| crystal | space group | system | functional | remark | maximum local spin moment [μ_B] | observed |
|---|---|---|---|---|---|---|
| Na4RuIrO6 | C2 | at 6 GPa | PBE0@PBE | - | 1.509 | - |
| Mn$_3$SrBaF$_{10}$ | C2/m | - | PBE+U | - | 4.670 | - |
| Al$_2$NiTi | Fm$\bar{3}$m | at a pressure of 4.5 GPa | DFT (r2SCAN) | doubtful | 1.234 | - |
| CrNaSe$_2$ | C2/m | - | hybrid DFT (HSE06) | not the ground state | 3.177 | CrNaSe2 (R-3m): ordered moment = 2.3 μB (for Cr, neutron diffraction) |
| V$_2$InScO$_8$ | P$\bar{3}$m1 | - | DFT (r2SCAN) | - | 0.000 | - |
| Ga$_8$CoSc$_2$ | P4/mmm | - | DFT (PBE) | - | 0.000 | - |
| Mn$_2$OF$_3$ | Imma | - | DFT (r2SCAN) | - | 4.490 | - |
| nickel(II) tungstate | P2/c | moments aligned ferromagnetically | mBJ | - | 1.777 | NiWO4 (P2/c): ordered moment = 2.25 μB (for Ni, by neutron diffraction, on a single crystal) |